| Crystal | Symmetry | System | Theory | Result | measured |
|---|---|---|---|---|---|
| tetragonal Ba2 S3 | I4₁md | (110) surface, 8.6 Å film | DFT (PBEsol) | IP 4.18 eV | - |
| hexagonal S1 Se1 Sn1 | P6₃mc | under +1.6% of biaxial strain in the (0001) plane (on the ordered crystal's own axes) | rev-vdW-DF2 | theoretical largest gap near E_F 0.446 eV; theoretical occupied-unoccupied gap 0.446 eV | S1 Se1 Sn1 (alloy, P-3m1): band gap = 1.59 eV (nanostructure, diffuse reflectance) |